First-principles data

As measured, Co (Fm-3m) has a C44 of 92 GPa (298 K), a Poisson's ratio of 0.337 (β (fcc), 298 K) and a Debye temperature of 410 K (cubic). As measured, Co (P63/mmc) has a transverse speed of sound of 3000 m/s. As measured, Co (cubic close-packed (fcc), nanocrystalline, Fm-3m) has an ordered moment of 1.8 μB (film, 21.6 nm, for Co, 300 K, SQUID magnetometry). As measured, Co (hcp, P63/mmc) has a longitudinal speed of sound of 5730 m/s (293 K).
Q: What does DFT-LDA give for β-Co?
A: The second-order elastic constant C44 is 180.3 GPa, the max. atomic spin moment m_s is 1.552 Bohr magnetons, the Poisson's ratio (Voigt–Reuss–Hill average) is 0.298, the polycrystalline longitudinal sound velocity is 6.697 km s⁻¹, the polycrystalline shear wave velocity is 3.591 km s⁻¹ and the Debye temperature (elastic) is 553.1 K.

In the lab, WMoS4 (alloy, P63/mmc) shows a band gap of 1.4 eV (photoluminescence at ambient conditions).
Q: What does DFT-LDA give for WMoS4 in Pmmn?
A: The computed bandgap energy is 0.72 eV.

Q: What does rev-vdW-DF2 give for a sheet of graphite (C) in P63/mmc (4 layers)?
A: The mean nearest-neighbor separation is 1.424 Å, the thickness between the outermost atoms is 9.947 Å and the average interlayer spacing is 3.316 Å.

Q: What does r2SCAN meta-GGA give for the point defect V(Ti) (q = 0) (site 2 of 2) in ordered Zr0.5Ti0.5N in Cmmm (supercell size: 32 atoms, reference: pure elements) (remark: doubtful)?
A: The ΔE_f is 2.95 eV.

Q: What does SevenNet-l3i5 (machine-learned potential) give for In4AsN3 in P-43m?
A: The maximum zone-centre phonon frequency ω_max of the modelled cell is 453.1 cm-1 and the enthalpy of mixing ΔH_mix from the F-43m end members InAs and InN is 144.4 meV/atom.

Measurements on NiSi (Pnma) find a work function of 4.84 eV.
Task: estimate the DFT (PBE) result for the (100) surface of MnP-type NiSi in Pnma (10.4 Å film).
Answer: work function 4.84 eV

Q: What does HSE06@PBE give for SnCN2H5I3 in Amm2?
A: The computed bandgap energy is 0.75 eV.

Q: What does PET-OMAD-S (machine-learned potential) give for the (010) surface of In3GaAs4 in Cm (6.3 Å film)?
A: The surface energy γ is 0.56 J/m².

Q: What does SevenNet-l3i5 (machine-learned potential) give for Sn3HfGe2Si2O16 in C2?
A: The ΔH_f is -2.03 eV atom⁻¹.

Task: estimate the PET-OMat-S (machine-learned potential) result for the point defect Ga(i) (q = 0) in GaTi2As3 in P-6m2 (supercell size: 24 atoms, reference: pure elements) (remark: doubtful: the cells may differ in a second way, such as a distortion that only some of them made, so their differences needn't come from the stated change).
Answer: ΔE_f -0.19 eV

Task: estimate the r2SCAN meta-GGA result for In4PN3 in P-43m.
Answer: a-axis lattice constant 5.229 Å

Q: What does vdW-DF-C09 give for a sheet of GeBi2Se2Te2 in R3m (layer number N = 1)?
A: The computed minimum direct energy gap is 0.880 eV.

Task: estimate the DFT-LDA result for the (001) surface of PbBi in Fm-3m (12.8 Å film).
Answer: work function 4.14 eV

In the lab, GaAs (phase not stated) shows a band gap of 1.4 eV (n+ layer, rounded value).
Task: estimate the HSE06@PBE result for 2H-GaAs.
Answer: computed bandgap energy 1.23 eV

Task: estimate the PBE+D3(BJ) result for ordered Sb2Se1.5Te1.5 in Pm.
Answer: a-axis lattice constant 11.66 Å, lattice parameter b 4.104 Å and c-axis lattice parameter 12.21 Å

Task: estimate the DFT (PBEsol) result for the (11-20) surface of CaMn2P2 in P-3m1 (3.7 Å film).
Answer: magnetic moment per atom 1.26 μB per atom

Task: estimate the r2SCAN meta-GGA result for Y2Sc2In3N7 in Imm2.
Answer: ΔH_f -1.12 eV atom⁻¹

Measurements on bulk Si (adamantine, Fd-3m) find a band gap of 1.12 eV (300 K).
Task: estimate the HSE06 hybrid DFT result for a (0 0 1)-oriented surface of diamond cubic Si (hydrogen-terminated film, 4.1 Å thick).
Answer: computed bandgap energy 3.14 eV

Q: What does HSE06 hybrid DFT give for a sheet of PtSnS4 in C2/m (3-layer)?
A: The computed bandgap energy is 1.78 eV.

Q: What does rev-vdW-DF2 give for a sheet of GeBi2Te4 in R-3m (layer number N = 1)?
A: The ionisation energy is 5.37 eV.

Q: What does DFT (PBEsol) give for a (1 1 0)-oriented surface of ordered Hf0.5Ti0.5GeSi in F222 (film 4.3 angstroms in thickness)?
A: The work function is 4.48 eV.

Task: estimate the DFT (PBE) result for a (1 0 0)-oriented surface of AlGa2P2Sb in I-4m2 (film 4.1 angstroms in thickness).
Answer: electron affinity χ 3.77 eV

Q: What does SevenNet-0 (machine-learned potential) give for Al2Ti in Cmcm?
A: The ΔH_f is -0.40 eV atom⁻¹.

Q: What does HSE06 hybrid DFT give for the point defect Fe(Mo) in 2H-MoS2 in P6_3/mmc (1 in every 8 substituted) (remark: doubtful)?
A: The computed largest energy gap near the Fermi level is 0.276 eV and the computed E_gap (HOMO-LUMO) is 0.223 eV.